Simulation summary

Q: What does MGGAC give for Au1 Sb1 Se2 (R-3m, no. 166)?
A: The calculated energy band gap is 0.57 eV.

Task: estimate the GGA-PBEsol result for Ge1 O8 Ti3 (C2/m, no. 12).
Answer: enthalpy of formation -2.75 eV/atom

Q: What does HSE give for Cd2 S3 Zn1 (P63mc, no. 186) (remark: doubtful: it includes the strain energy of another functional's geometry)?
A: The enthalpy of formation is -0.78 eV/atom.

Q: What does GGA-PBEsol give for In3PBi2 (P3m1)?
A: The cell volume per atom is 33.4 Å³/atom.

Task: estimate the AFQMC result for Cd1 Mg2 O3 (Immm, no. 71).
Answer: E_coh 4.455 eV/atom

Task: estimate the r²SCAN result for InAl4N5 (R-3m).
Answer: enthalpy of formation -1.09 eV/atom

Q: What does PET-OMAD-S (machine-learned potential) give for S4 Se1 Sn5 (R-3m, no. 166)?
A: The single-crystal elastic constant C44 is 46.84 GPa, the Poisson's ratio (Hill) is 0.317, the speed of sound (longitudinal, polycrystalline) is 4.096 km s⁻¹, the polycrystalline shear wave velocity is 2.119 km s⁻¹ and the elastic-constant Debye temperature T_D is 244.4 K.

Q: What does vdW-DF3-opt2 give for LaTaN2O (Pmc21)?
A: The cell volume per atom is 13.3 Å³/atom.

Task: estimate the WC result for wurtzite CdSe (P63mc) (-1.5% uniaxial strain along [11-20]).
Answer: energy difference ΔE with respect to the unstrained lattice 0.976 meV atom⁻¹ and σ_uniaxial (tensile > 0) -0.609 GPa

Task: estimate the HSE result for Ag2 In1 (Cmcm, no. 63) (ε_biax = -0.75% in the (001) plane).
Answer: cell volume per atom 19.1 Å³/atom

Q: What does GGA-PBEsol give for BaSrNF (R3m)?
A: The enthalpy of formation is -1.88 eV/atom.

Task: estimate the GGA-PBEsol result for Cu3 K1 P2 Rb2 (R-3m, no. 166).
Answer: enthalpy of formation -0.27 eV/atom

Task: estimate the GGA-PBEsol result for As1 Ca2 Li2 P1 (P-4m2, no. 115).
Answer: polycrystalline shear modulus in the Voigt-Reuss-Hill approximation 18.95 GPa, polycrystalline Young's modulus (Hill) 49.35 GPa, single-crystal elastic constant C11 66.17 GPa, single-crystal elastic constant C12 37.04 GPa, single-crystal elastic constant C13 21.66 GPa and single-crystal elastic constant C33 81.56 GPa

Q: What does GGA-PBEsol give for Ag1 B2 Li1 S4 (I-4, no. 82)?
A: The average electronic part of the relative permittivity is 6.830 and the mean long-wavelength refractive index is 2.614.

Task: estimate the HSE result for Al2 Cu3 O6 Y1 (C2/m, no. 12).
Answer: cell volume per atom 11.6 Å³/atom

Task: estimate the r²SCAN result for As1 Pt2 Te1 (P-6m2, no. 187).
Answer: DOS near E_F (about ±0.2 eV) 0.617 states/eV per atom, mean Fermi velocity ⟨v_F⟩ 5.556 10⁵ m/s, ħω_p (directional average) 6.366 eV, bare in-plane plasma frequency ω_p,ab 5.994 eV, intraband plasma energy for polarisation parallel to the c axis 7.051 eV and direction-averaged resistivity scaling figure of merit (ρ_0λ) 9.202 10⁻¹⁶ Ω m²

Task: estimate the PET-MAD-S 1.6+D3(BJ) (machine-learned potential) result for Ba1 Cl6 Si1 (Fm-3m, no. 225).
Answer: cell volume per atom 35.6 Å³/atom

Task: estimate the GGA-PBEsol result for chalcopyrite MgSnP2 (+1.2% axial strain in the [110] direction).
Answer: energy difference ΔE with respect to the unstrained lattice 0.729 meV atom⁻¹ and σ_uniaxial (tensile > 0) 0.781 GPa

Task: estimate the GGA-PBEsol result for Cs1 F1 H2 Mg1 (P4/mmm, no. 123).
Answer: hole conductivity effective mass (directional harmonic mean) 0.574 mₑ, polycrystalline shear modulus in the Voigt-Reuss-Hill approximation 33.46 GPa, polycrystalline Young's modulus (Hill) 80.08 GPa, single-crystal elastic constant C11 66.41 GPa and single-crystal elastic constant C12 27.69 GPa

Task: estimate the GGA-PBEsol result for sodium metazirconate (Cmmm, no. 65).
Answer: calculated minimum direct energy gap 3.664 eV

Task: estimate the GGA-PBEsol result for Au4 Cd2 La5 Y1 (I4mm, no. 107) (remark: without LO-TO splitting).
Answer: highest optical phonon frequency at Γ 135 cm^-1

Q: What does LDA give for HfMnIrRh (F-43m)?
A: The magnetic moment is 1.18 μB per atom.

Q: What does GGA-PBEsol give for Au2 Ga1 Sn1 Sr1 (Imm2, no. 44)?
A: The bulk modulus B is 71 GPa.

Q: What does MACE-MPA-0+D3(BJ) (machine-learned potential) give for 2H-tungsten diselenide?
A: The cell volume per atom is 20.6 Å³/atom.
In the lab, WSe2 (P63/mmc) shows a volume of 20.26 Å³/atom (diffraction).

Q: What does r²SCAN+D3(BJ) give for N1 S3 Zn1 (C2/m, no. 12)?
A: The average of the 4 shortest interatomic distances from the N site is 1.927 Å.

Q: What does PET-OMAD-S (machine-learned potential) give for Li2HfWO6 (R-3) (remark: without LO-TO splitting)?
A: The highest optical phonon frequency at Γ is 881 cm^-1.

Task: estimate the GGA-PBEsol result for K1 Mg4 Sb3 (R-3m, no. 166).
Answer: average electron effective mass 0.29 mₑ

Task: estimate the rVV10 result for Br1 Cl2 O1 Sb1 (C2/m, no. 12).
Answer: polycrystalline shear modulus in the Voigt-Reuss-Hill approximation 12.70 GPa, polycrystalline Young's modulus (Hill) 32.28 GPa and Poisson's ratio (Hill) 0.271

Q: What does GGA-PBEsol give for Hf5Pt3 (P-4m2) (+2% uniaxial strain along [001])?
A: The DOS near E_F (about ±0.2 eV) is 0.715 states/eV per atom, the energy difference ΔE with respect to the unstrained lattice is 6.820 meV atom⁻¹ and the σ_uniaxial (tensile > 0) is 5.678 GPa.

Q: What does TM give for TiMoPtNi (Pmmm)?
A: The cell volume per atom is 13.9 Å³/atom.

Q: What does GGA-PBEsol give for Al1 Ga1 Y2 (Fm-3m, no. 225)?
A: The wavenumber of the lowest-lying optical phonon at the Brillouin zone centre (negative if imaginary) is 151.6 cm^-1.

Task: estimate the r²SCAN result for Al2 Lu1 Si2 (P-3m1, no. 164) (ε_biax = -1.6% in the (0001) plane).
Answer: out-of-plane strain normal to (0001) 1.192 %